Crystal; Space group; Case; Method; Remark; Result; expt.
LiHfRhGe; F-43m; -; DFT-LDA; -; lowest optical phonon frequency at Γ (imaginary shown as negative) 178.4 cm^-1; -
Mo3Rh; Pm-3n; -; DFT-LDA; -; N(E) within ~0.2 eV of E_F 1.300 states/eV per atom; -
InAsS4; I-4; -; r2SCAN meta-GGA; -; "elastic constant C13 19.04 GPa; elastic constant C33 31.66 GPa; elastic constant C44 18.34 GPa; Poisson's ratio ν_H in the Hill approximation 0.259; polycrystalline P-wave velocity 3.188 km s⁻¹; isotropic aggregate V_S 1.819 km s⁻¹"; -
WRuCoAl9; R3; -; PET-OMat-S (machine-learned potential); -; "shear modulus (VRH average) 46.11 GPa; VRH Young's modulus 124.0 GPa; elastic constant C11 177.1 GPa; elastic constant C12 115.7 GPa; elastic constant C13 88.36 GPa; elastic constant C33 270.7 GPa"; -
K7AgO4; Imm2; -; MACE-MPA-0 (machine-learned potential); without LO-TO splitting; highest-frequency Γ mode without LO–TO splitting 312 cm^-1; -
TiNi4; R-3m; -; GGA-PBEsol; -; "elastic constant C13 126.1 GPa; elastic constant C33 382.9 GPa; elastic constant C44 58.52 GPa; maximum atom-resolved spin moment 0.600 μB; Poisson's ratio ν_H in the Hill approximation 0.342; polycrystalline P-wave velocity 5.840 km s⁻¹"; -
Co4NiAl5; P4/mmm; -; vdW-DF-C09; -; computed energy gap 0.00 eV; -
Y5Nb2O12; C2/m; -1% biaxial strain parallel to (001); PBEsol+DMFT; -; "largest long-lived d-shell local moment in the paramagnetic state 0.086 μB; max. instantaneous d moment 1.413 μB; effective mass enhancement 1.161"; -
In8NAs7; R3; sheared by +3% between the [1-100] and [0001] axes; optPBE-vdW; -; "strain energy E_s 1.650 meV per atom; shearing stress 0.687 GPa"; -
Ruddlesden–Popper Sr3Ti2O7; I4/mmm; +1.5% biaxial strain parallel to (100); r2SCAN meta-GGA; -; "strain energy E_s 5.238 meV per atom; avg. in-plane stress (+ = tension) 4.465 GPa"; -
S2As2O9; P21/c; at 1 GPa; r2SCAN+D3(BJ)+SOC; -; mean atomic volume 13.2 Å3/atom; S2As2O9 (P21/c) at ambient pressure: volume 14.13 Å³/atom (diffraction)
MnZnB; Cmmm; -; GGA-PBEsol; -; net magnetization 0.09 μB per atom; -
Ca3Ag2Al; P4/mmm; -; GGA-PBEsol; -; lowest optical phonon frequency at Γ (imaginary shown as negative) 64.03 cm^-1; -
CaAg2Ga3; P6/mmm; -; PET-OMAD-S (machine-learned potential); -; mean atomic volume 18.7 Å3/atom; -
C5H3Br2N; Fmm2; -; BEEF-vdW; -; mean atomic volume 16.7 Å3/atom; -
Ti5Pt; C2/m; -; PET-OMat-S (machine-learned potential); -; lowest optical phonon frequency at Γ (imaginary shown as negative) 67.45 cm^-1; -
MnFe4Pt2Ni; P2/m; P2/m ordering; MACE-MPA-0 (machine-learned potential); -; mean atomic volume 13.0 Å3/atom; -
CaNiO2; P4/mmm; -; r2SCAN-L; -; net magnetization 0.06 μB per atom; -
Ag7Pb3; C2/m; -; HSE06 hybrid DFT; -; computed energy gap 0.00 eV; -
In7GaP2As6; Pmm2; +1% biaxial strain parallel to (001); r2SCAN meta-GGA; -; mean atomic volume 27.3 Å3/atom; -
CsClF; I4/mmm; -; PBEsol+D3; -; bulk modulus K 21 GPa; -
Ba3SrGe2O6; P-3m1; -; GGA-PBEsol; -; Debye temperature derived from elastic moduli 196.7 K; -
KCN5O2; Cc; -1% biaxial strain in the (001) plane; HSE06 hybrid DFT; -; "cell length a 11.46 Å; b-axis lattice constant 5.159 Å; lattice parameter c 8.871 Å; density ρ 1.946 g cm⁻³; average nearest-neighbour interatomic distance 1.453 Å; d_min(C–first shell) 1.326 Å"; -
Mn3Ir4Ga; Pmmm; -0.8% biaxial strain in the (001) plane; r2SCAN meta-GGA; -; "N(E) within ~0.2 eV of E_F 0.717 states/eV per atom; spin polarisation near the Fermi level 21.77 %; maximum atom-resolved spin moment 3.422 μB"; -